Calculated properties

crystal & space group & case & theory & remark & calculated VBM–CBM gap [eV] & measured \\
\hline
La23GdO32Cl8 & P4mm & - & HSE06 hybrid DFT & - & 3.85 & - \\
Hg3Ti5Br10 & Cm, monoclinic & - & HSE06 hybrid DFT & - & 1.06 & - \\
Li3Ti7Ir7Cu3Ga3Sb4 & R3, rhombohedral & - & r2SCAN meta-GGA & - & 0.88 & - \\
LiBa2Sr2BiTe3 & P63/mmc & - & HSE06 hybrid DFT & - & 1.30 & - \\
half-Heusler ScNiSb & F-43m & - & G0W0 with spin-orbit coupling & - & 0.71 & band gap 0.38 eV (Arrhenius fit of resistivity) \\
MgZn2Te3 & I-4m2, tetragonal & - & an optimally tuned hybrid with spin-orbit coupling & - & 2.79 & - \\
Ni2GaGeSi2 & R3m, rhombohedral & - & r2SCAN meta-GGA & - & 0.00 & - \\
KZr4AlC2O2 & P63/mmc, hexagonal & - & r2SCAN meta-GGA & - & 0.00 & - \\
BiRhS & P213, cubic & - & r2SCAN+rVV10 & - & 0.61 & - \\
K2TiO2(O2) & Cc, monoclinic & - & HSE06 hybrid DFT & - & 4.74 & - \\
CuZn2Al3O8 & R-3m, rhombohedral & - & r2SCAN meta-GGA & - & 1.27 & - \\
Mn2RhAg & P4/mmm & - & r2SCAN meta-GGA & - & 0.00 & - \\
wurtzite-derived zinc antimony nitride & - & - & HSEsol & - & 1.62 & Zn2SbN3 (alloy, P63mc): band gap 1.55 eV (film, 4.25 K, near-band-edge photoluminescence) \\
DyCu31O48 & R3, rhombohedral & - & r2SCAN+U & 4f levels left out & 0.83 & - \\
SrZn2As2 & P-3m1, trigonal & - & G0W0 with spin-orbit coupling & - & 1.19 & - \\
Hg2Mo3I8 & P-1, triclinic & - & HSE06 hybrid DFT & - & 2.27 & - \\
AuHf7O16 & P1 & - & r2SCAN meta-GGA & - & 0.81 & - \\
spinel CaY2S4 & - & - & r2SCAN meta-GGA & - & 2.94 & - \\
In8Ga6AlMoF32 & P2/m, monoclinic & - & r2SCANh & - & 3.08 & - \\
Mg5Sc10Zr2Te21Se3 & P3m1, trigonal & spin-unpolarized & r2SCAN+rVV10 & - & 0.43 & - \\
kesterite Cu2ZnSiTe4 & - & - & HSE06 hybrid DFT & - & 1.26 & Cu2ZnSiTe4 (stannite, I-42m): band gap 1.47 eV (300 K, direct) \\
KSbO3 & R-3 & - & HSE06 hybrid DFT & - & 4.72 & - \\
MgGaSiN3 & P21, monoclinic & - & HSE06 hybrid DFT & - & 4.83 & - \\
K2MgSe2 & Ibam, orthorhombic & start: r²SCAN & GW (G0W0@r2SCAN) & - & 4.47 & - \\